Computed values

- Sr2RuSnO6 (I4/m), +1.5% uniaxial strain along [110], other dimensions held: PBE (remark: not the ground state) density of states within about 0.2 eV of the Fermi level 0.372 states/eV per atom, spin polarisation near the Fermi level -99.31 %, largest spin moment on one atom 1.419 μB, energy relative to the unstrained cell 1.564 meV/atom, uniaxial stress, positive in tension 3.301 GPa
- LaIrSi3 (I4mm): PBE density of states within about 0.2 eV of the Fermi level 0.331 states/eV per atom, Drude plasma energy (mean over directions) 3.876 eV, Drude plasma energy (in the basal plane) 3.892 eV, Drude plasma energy (along c) 3.845 eV, resistivity times mean free path, ρλ (mean over directions) 19.61 10⁻¹⁶ Ω m², resistivity times mean free path, ρλ (in the basal plane) 19.89 10⁻¹⁶ Ω m²
- WSnSe4 (#156): LDA density of states within about 0.2 eV of the Fermi level 0.291 states/eV per atom
- V2MoRu (#225), at 3 GPa: PBEsol density of states within about 0.2 eV of the Fermi level 0.520 states/eV per atom
- ZrAlB4 (#47), biaxial ε_∥ = -1%, (001) plane: PBE density of states within about 0.2 eV of the Fermi level 0.153 states/eV per atom, energy relative to the unstrained cell 2.908 meV/atom, mean in-plane stress, positive in tension -5.014 GPa
- TiTa2W2Cr (#12), uniaxial strain ∥ [100]: +3.6%: PBE density of states within about 0.2 eV of the Fermi level 0.447 states/eV per atom
- WC-type TaC: r²SCAN density of states within about 0.2 eV of the Fermi level 0.789 states/eV per atom, mean Fermi velocity 3.829 10⁵ m/s
- LiRuGa2 (#225): RPBE density of states within about 0.2 eV of the Fermi level 0.426 states/eV per atom, mean Fermi velocity 6.989 10⁵ m/s
- CaTaNb2O6 (#8), fixed BaTaNb2O6 cell: LDA (remark: doubtful) density of states within about 0.2 eV of the Fermi level 0.317 states/eV per atom
- LiRu3S6 (#164): RPBE density of states within about 0.2 eV of the Fermi level 1.113 states/eV per atom, spin polarisation near the Fermi level -8.21 %, largest spin moment on one atom 0.332 μB
- rock-salt SnP (Fm-3m), +4.5% uniaxial strain along [001], other dimensions held: PBE density of states within about 0.2 eV of the Fermi level 0.355 states/eV per atom, mean Fermi velocity 12.53 10⁵ m/s, energy relative to the unstrained cell 17.55 meV/atom, uniaxial stress, positive in tension 5.421 GPa
- HfNbO4 (P-4m2), +1% biaxial strain in the (001) plane: PBE (remark: doubtful: the average over energy may be far from the value at the Fermi level itself, and can even change the other way) density of states within about 0.2 eV of the Fermi level 0.660 states/eV per atom
- NiCuAl2 (#123), +4.5% (001) biaxial strain, out-of-plane dimension fixed: PBEsol density of states within about 0.2 eV of the Fermi level 0.270 states/eV per atom, mean Fermi velocity 8.561 10⁵ m/s, energy relative to the unstrained cell 44.60 meV/atom, mean in-plane stress, positive in tension 11.77 GPa
- TaNbGe4 (#22): LDA density of states within about 0.2 eV of the Fermi level 0.355 states/eV per atom
- Sn5Ge3C2 (Cm): PBEsol (remark: doubtful) density of states within about 0.2 eV of the Fermi level 0.089 states/eV per atom
- cubic SrRuO3, at 10 GPa: r²SCAN density of states within about 0.2 eV of the Fermi level 0.228 states/eV per atom, spin polarisation near the Fermi level -64.96 %, largest spin moment on one atom 1.436 μB; vs observed: SrRuO3 (Pnma) at ambient pressure: ordered moment = 1.4 μB (for Ru, neutron powder diffraction)